Computed values

Crystal, Symmetry, System, experiment, Method, Remark, Result
tetragonal HfO2, -, -, HfO2 (phase not stated): density = 10.108 g/cm³ (X-ray diffraction), GGA-PBE, -, lattice parameter along the a axis 3.593 Å; c lattice constant 5.251 Å; crystallographic density D_x 10.31 g/cc; average nearest-neighbour interatomic distance 2.061 Å; shortest nearest-neighbor distance 2.061 Å
RbLaF4, "R-3m, rhombohedral", -, -, LDA, -, ΔH_f -3.90 eV atom⁻¹
LiMg7, "P-6m2, hexagonal", "(11-20) slab, 7.9 Å film", -, GGA-PBEsol, -, surface energy σ 0.79 J m⁻²
pyrite-type CdS2, -, "(001) slab, 9.4 Å film", -, HSE06@PBE, -, electron affinity χ 3.47 eV
NiO, "R-3m, rhombohedral", -, "ordered moment = 1.94 μB (for Ni, 2 K, neutron powder diffraction)", GGA-PBE, -, largest atomic spin magnetic moment 1.350 Bohr magnetons
ordered Mg0.5Cd0.5Se, "R3m, rhombohedral", "neutral point defect Cd(Mg), 28-atom cell, from the pure elements", -, GGA-PBE, -, formation enthalpy 1.25 eV
wurtzite CdS, "P63mc, hexagonal", "(10-10) slab, 10.9 Å film", -, PBE+D3, doubtful: it includes the strain energy of another functional's geometry, surface energy σ 0.50 J m⁻²
ordered GeS0.25Se0.5Te0.25, -, freestanding sheet, -, HSE06@PBE, -, electron affinity χ 3.14 eV